Simulation summary

monoclinic BeCuLiS₄Sn (#7) by HSE => net magnetic moment μ 0.00 μ_B/atom
MnPdGe (P-62m), (30-32) surface by r²SCAN => γ_surf 1.09 J m-2
Th5Si4 (Pnma) by r²SCAN => cell volume per atom 25.9 Å³ per atom
ZnB4N4 (P31m) by HSE => calculated band gap 1.23 eV
BaY2AlO4N (I4/mcm) by PBE0 => calculated band gap 3.25 eV
tetragonal Hf₄N₅Ta (#139), neutral N vacancy defect (VN), N-rich by r²SCAN => formation enthalpy 0.83 eV
monoclinic LaO₉Ta₃(10-2) surface (#11) by r²SCAN => γ_surf 0.84 J m-2
trigonal Cl₈Cr₃In₂ (#164) by r2SCAN+rVV10 (remark: the magnetic order is undecided) => maximum local magnetic moment 3.45 μB, μ_0M_s 0.41 T, energy of the lowest non-ferromagnetic order relative to the ferromagnetic state 0.4 meV per magnetic atom
tetragonal O₂Pb₃Y₂(001) surface (#139) by r²SCAN (remark: on the Y side of (001), next to Y) => r2SCAN activation energy for H₂ dissociation from the gas phase 0.26 eV, E_TS for H₂ dissociation in r2SCAN 0.26 eV, dissociative chemisorption energy of H₂ with fragments on neighbouring sites at the r²SCAN level -1.37 eV
triclinic Lu₃O₂₄SiV₇W (#1) by HSE (remark: the magnetic order is undecided) => net magnetic moment μ 0.17 μ_B/atom
Nb2Se (P4/ncc) by r2SCAN+rVV10 => cell volume per atom 19.9 Å³ per atom; vs observed: Nb2Se (C2/m): volume 18.51 Å³/atom (diffraction)
alpha-As₄S₄ by r2SCAN+rVV10 => shear modulus 9 GPa, tensile modulus 22 GPa